DFT results

- orthorhombic C4 Ti1 V1 Zr2 [Pmmm, No. 47]: DFT (PBE) mean atomic volume 11.4 Å3/atom
- quartz (silicon(IV) oxide) [P3₂21, No. 154], uniaxial ε_[0001] = -3.6%, ε⊥ = 0: DFT (PBE) (remark: without LO-TO splitting) highest Γ-point phonon frequency 1127 cm-1 [lab value: unstrained SiO2 (P3221): highest zone-centre phonon 1157 cm⁻¹ (1.5 K, infrared reflectivity fit)]
- chalcopyrite zinc tin diarsenide: PBE+D3 mean atomic volume 25.4 Å3/atom [lab value: volume 25.04 Å³/atom (diffraction)]
- monoclinic Hf4 S1 Se7 [Cm, No. 8], +2.4% equibiaxial strain in (100), other strain components zero: rev-vdW-DF2 (remark: doubtful) electron band mass 0.55 m_e
- rhombohedral Cd5 S6 Zn1 [R3, No. 146], under biaxial strain of -3% in the (0001) plane: DFT (PBEsol) hole eff. mass (directional harmonic avg.) 0.339 m_e, mean in-plane stress (negative in compression) -3.175 GPa
- monoclinic Al1 Cu2 Ga1 O4 [P2/m, No. 10]: DFT (PBE) mean atomic volume 10.9 Å3/atom
- orthorhombic bismuth orthophosphate (BiPO₄) [Cmcm, No. 63], under biaxial strain of +2.25% in the (010) plane: DFT-LDA theoretical minimum direct energy gap 3.928 eV
- trigonal Cd2 Se3 Zn1 [P3m1, No. 156]: r2SCANh theoretical bandgap energy 1.73 eV [lab value: Cd2 Se3 Zn1 (alloy, P63mc): band gap 1.99 eV (295 K, photoluminescence)]
- L12 MnNi3 [Pm-3m]: DFT (PBEsol) cell length a 3.505 Å, crystallographic density Dx 8.911 g/cc, average distance from each atom to its closest neighbor 2.478 Å [lab value: a = 3.58 Å (cP4)]
- tetragonal Al2 Cu1 Ni1 [P4/mmm, No. 123], under biaxial strain of +1% in the (001) plane: DFT (PBE) cell length a 2.957 Å, lattice parameter c 5.841 Å, crystallographic density Dx 5.730 g/cc, average distance from each atom to its closest neighbor 2.532 Å, shortest Ni–neighbor distance in the first coordination shell 2.514 Å, d_max from Ni to its first coordination shell 2.514 Å
- zinc-blende boron monophosphide [F4̄3m, No. 216], under biaxial strain of +1.6% in the (001) plane: DFT (PBE) crystallographic density Dx 2.881 g/cc, average distance from each atom to its closest neighbor 1.985 Å, shortest P–neighbor distance in the first coordination shell 1.985 Å, d_max from P to its first coordination shell 1.985 Å, out-of-plane strain ε⊥ for the (001) orientation -0.687 % [lab value: unstrained BP (sphalerite, F-43m): density 2.97 g/cm³ (theoretical (X-ray) density)]
- HgCdSTe [R3m]: PET-OMat-S (machine-learned potential) (remark: without LO-TO splitting) highest Γ-point phonon frequency 220 cm-1